Ti3Mo2Si3 (space group Amm2), Sn substituting for Si (site 4 of 4), 8.33% Sn
functional: HISS
mean density of states in a window of roughly ±0.4 eV centred on EF: 0.382 states/eV per atom

Fe5MnNi4 (space group P4/mmm), Co on the Ni site (next to 4 Fe, 4 Mn and 4 Ni), 12.5% Co-doped
functional: PBEsol+DMFT
maximum long-time d-shell magnetic moment in the paramagnetic phase: 1.976 Bohr magnetons
max. instantaneous d moment: 2.550 Bohr magnetons

Ba3Hf2O7 (space group I4/mmm)
functional: PBEsol
electron band mass: 0.49 m₀

AgCa2Cu3P4 (space group P-4m2)
functional: MACE-MPA-0 (machine-learned potential)
bulk elastic modulus: 81 GPa

Br6Ca2Pb (space group C2/m)
functional: SevenNet-l3i5+D3(BJ) (machine-learned potential)
formation energy: -1.9 eV/atom

Cu4La3Pt2, thin (001)-oriented layer, ~8 Å thick ({10-11} of the parent hexagonal lattice), outermost Cu replaced by Au
functional: vdW-DF
electron work function: 3.1 eV

CMo3N5Nb3 (space group P3m1), B on the C site, on 1 of 4 sublattice sites
functional: r2SCAN
length of lattice vector a: 2.952 Å
unit cell dimension c: 16.56 Å
average nearest-neighbor distance at the 6-coordinate dopant site: 2.194 Å
ΔV_atom/V_atom: 0.279 %

MoPt5(100) slab (space group Cmmm), 7.8 Å thick film
functional: r2SCAN
surface formation energy: 2.2 J m-2

BaGePd2(11-20) slab (space group P6_3/mmc), 4.4 Å thick film
functional: PBEsol
remark: doubtful
electron work function: 3.5 eV

Ba3MnN3 (space group P63/m), (0001) surface, 13.6 Å film
functional: r2SCAN
calculated bandgap: 0.0 eV

La5SbSi2 (space group Fmmm), Ga on the Si site, on 1 of 8 sublattice sites
functional: SOGGA
mean density of states in a window of roughly ±0.4 eV centred on EF: 1.171 states/eV per atom

CaCoGe2Mn (space group I-4m2)
functional: optPBE-vdW
mean density of states in a window of roughly ±0.4 eV centred on EF: 0.637 states/eV per atom
spin polarisation near the Fermi level: -10.90 %
maximum local spin moment: 2.708 Bohr magnetons

Co2Hf3Ni4Si6 (space group C2/m), Pt on the Ni site (site 1 of 2), on 1 of 12 sublattice sites
functional: PBEsol
energy of substitution: 0.0 eV

AsBaPSb (space group C2)
functional: PBEsol
formation energy: -0.6 eV/atom

H5KRb4 (space group R-3m), Ba on the Rb site (site 2 of 2), on 1 of 12 sublattice sites
functional: r²SCAN50
remark: doubtful
cell spin magnetic moment: 0.500 Bohr magnetons
maximum local spin moment: 0.024 Bohr magnetons

MoTa7(100) slab (space group I4/mmm), 11.5 Å thick film
functional: LDA
calculated bandgap: 0.0 eV

Al2S3 (space group R-3c)
functional: HSE06
calculated density: 2.921 g/cc
avg. NN distance rNN: 2.369 Å
length of lattice vector a: 6.021 Å
unit cell dimension c: 16.31 Å
average distance from Al to its 6 nearest neighbors: 2.408 Å
lab value: density 2.36 g/cm³ (γ)

InPRb (space group C2/m)
functional: RS-DDH
calculated widest DOS gap near the Fermi level EF: 1.298 eV
calculated HOMO-LUMO gap: 1.298 eV

MgHf3N (space group Cmcm), (110) surface, 6.3 Å film
functional: r2SCAN
surface formation energy: 2.2 J m-2

InPt2Sr2 (space group C2/c)
functional: r2SCAN
volume: 25 Å³/atom
lab value: volume 24.86 Å³/atom (diffraction)

Cr3V2 (space group I4/mmm), neutral Cr-on-vanadium antisite defect, 25-atom host supercell, V-rich regime
functional: r2SCAN
defect formation enthalpy ΔHf: 0.3 eV

cubic Laves phase Al2La, Ge on the Al site, on 1 of 16 sublattice sites
functional: LDA
mean density of states in a window of roughly ±0.4 eV centred on EF: 0.635 states/eV per atom

Co3FeGa2 (space group P4/mmm), Cu on the Fe site, on 1 of 4 sublattice sites
functional: PBEsol
energy of substitution: 0.6 eV

CuAl11 (space group C2/m), (100) surface, 14.5 Å film
functional: r2SCAN
mean density of states in a window of roughly ±0.2 eV centred on EF: 0.421 states/eV per atom

MoS8Ti2W (space group Pmm2), neutral missing S atom (next to 2 Mo and 1 Ti), cell size N_atoms = 24
functional: r²SCAN+D3(BJ)
mean density of states in a window of roughly ±0.4 eV centred on EF: 0.414 states/eV per atom

AuGaSnZr (space group Pmmm), Tl on the Ga site, on 1 of 8 sublattice sites
functional: r2SCAN
energy of substitution: 0.9 eV

I6Rb2Ru(111) slab (space group Fm-3m), 19.1 Å thick film
functional: HSE06
VBM depth below vacuum: 6.0 eV

AsPSr2Zn(110) slab (space group Cmc2_1), 4.1 Å thick film
functional: optB88-vdW
VBM depth below vacuum: 3.4 eV

AcClS(110) slab (space group F-43m), 12.3 Å thick film
functional: HISS
electron affinity: 1.4 eV

CSi6 (space group R3m)
functional: rev-vdW-DF2
mean density of states in a window of roughly ±0.4 eV centred on EF: 0.092 states/eV per atom

Ga4NP2Sb (space group P3m1), (11-20) surface, 3.8 Å film
functional: r2SCAN
VBM depth below vacuum: 5.7 eV

wurtzite AlN, Ru on the Al site, on 1 of 36 sublattice sites
functional: r2SCAN
energy of substitution: 7.0 eV